{"formula": "Mg3 Sn1", "case": "(0001) film, slab thickness of about 10 Å", "xc": "r²SCAN", "work function φ [eV]": 3.67}
{"formula": "Al1 In2 N3", "sg": "P3m1", "case": "neutral In-site vacancy (site 2 of 2), 24-site supercell", "xc": "PBE0", "computed widest band gap in the vicinity of the Fermi level [eV]": 2.001, "computed ε(lowest unoccupied) − ε(highest occupied) [eV]": 2.001, "net spin magnetisation per cell [Bohr magnetons]": 3, "largest on-site spin moment [Bohr magnetons]": 0.587}
{"formula": "Bi1 P12 Pb1", "sg": "P-1", "xc": "PBE+D3(BJ)", "remark": "doubtful: it includes the strain energy of another functional's geometry", "formation energy from the elements [eV atom⁻¹]": 0.13}
{"formula": "Bi2 Mn1 Se2 Te2", "sg": "R-3m", "case": "sheet, layer count 1", "xc": "PBE", "largest on-site spin moment [Bohr magnetons]": 4.225}
{"formula": "Al2 Cu1 Ni1(110) slab", "sg": "P4/mmm", "case": "4.1 Å thick film", "xc": "LDA", "remark": "doubtful: it includes the strain energy of another functional's geometry", "surface energy per unit area [J m-2]": 1.65}
{"formula": "ordered Al₀.₂₅Ga₀.₇₅As", "sg": "Pm-3m", "case": "neutral As-on-Al antisite defect, 32-atom cell, μi = μi(pure element)", "xc": "vdW-DF-C09", "remark": "doubtful: it includes the strain energy of another functional's geometry", "formation enthalpy [eV]": 0.88}
{"formula": "wurtzite AlP", "sg": "P63mc", "case": "(10-10) surface, 16.7 Å film", "xc": "MS2", "computed electronic band gap [eV]": 2.20, "lab value": "bulk AlP (F-43m): band gap 2.45 eV (300 K, indirect absorption edge)"}
{"formula": "ordered MoSSe₀.₅Te₀.₅", "sg": "P3m1", "case": "neutral Se-site vacancy, 24-site supercell", "xc": "LDA", "net spin magnetisation per cell [Bohr magnetons]": 0.066, "largest on-site spin moment [Bohr magnetons]": 0.018}
{"formula": "ordered In₀.₅Ga₀.₅P(11-20) slab", "sg": "P3m1", "case": "4.0 Å thick film", "xc": "r²SCAN+D3(BJ)", "E_vac − E_VBM [eV]": 5.87}
{"formula": "CaF2-type NiSi₂", "xc": "PBE", "remark": "doubtful", "density of states N(E) averaged over approximately EF ± 0.4 eV [states/eV per atom]": 0.267}
{"formula": "Hf2N2ClBr", "sg": "R3m", "case": "sheet, 2 layers", "xc": "PBE", "computed direct gap Eg,dir [eV]": 2.248}
{"formula": "SnSSe", "case": "sheet", "xc": "PBE", "electron band mass [m0]": 0.35}
{"formula": "GeSiO4", "sg": "Cmmm", "case": "(010) surface, 15.3 Å film", "xc": "PBEsol", "surface energy per unit area [J m-2]": 1.15}
{"formula": "Ge1 Sb2 Se2 Te2", "sg": "R-3m", "xc": "r²SCAN", "atomic volume [Å3/atom]": 27.3}
{"formula": "L1₀-ordered AuAg", "xc": "PBE", "atomic volume [Å3/atom]": 17.8}
{"formula": "Ge1 Sb2 Se4", "sg": "R3m", "case": "sheet, layer count 1", "xc": "LDA", "remark": "doubtful", "electron affinity (EA) [eV]": 4.93}
{"formula": "FeSi-type RuSi(001) slab", "case": "7.1 Å thick film", "xc": "PBE", "surface energy per unit area [J m-2]": 2.13}
{"formula": "Ni1 O1(101) slab", "sg": "P4₂/mmc", "case": "7.3 Å thick film", "xc": "PET-OMAD-S (machine-learned potential)", "surface energy per unit area [J m-2]": 1.18}
{"formula": "ordered Mg₀.₇₅Cd₀.₂₅Cu₂", "sg": "P-4m2", "case": "neutral Mg-site vacancy (next to 12 Cu and 4 Mg), 24-atom cell, μi = μi(pure element)", "xc": "LAK", "remark": "doubtful: it includes the strain energy of another functional's geometry", "formation enthalpy [eV]": 1.43}
{"formula": "ordered Hf₀.₅ZrTi₀.₅N(010) slab", "sg": "Amm2", "case": "15.4 Å thick film", "xc": "vdW-DF-C09", "work function φ [eV]": 2.76}
{"formula": "As3 K5 Sr2(100) slab", "sg": "I4/mmm", "case": "10.8 Å thick film", "xc": "PBE+D3(BJ)", "computed direct gap Eg,dir [eV]": 0.276}
{"formula": "C4 Hf3 Nb1(11-20) slab", "sg": "R-3m", "case": "8.1 Å thick film", "xc": "r²SCAN", "remark": "doubtful: it includes the strain energy of another functional's geometry", "surface energy per unit area [J m-2]": 3.65}
{"formula": "Ge2 La1 Ni2(100) slab", "sg": "I4/mmm", "case": "4.2 Å thick film", "xc": "PET-OMat-S (machine-learned potential)", "surface energy per unit area [J m-2]": 1.10}
{"formula": "ordered Hf₀.₅Ti₀.₅GeSi", "sg": "C2", "xc": "SevenNet-l3i5 (machine-learned potential)", "G_Hill [GPa]": 64.37, "modulus of elasticity (Hill average) [GPa]": 161.2}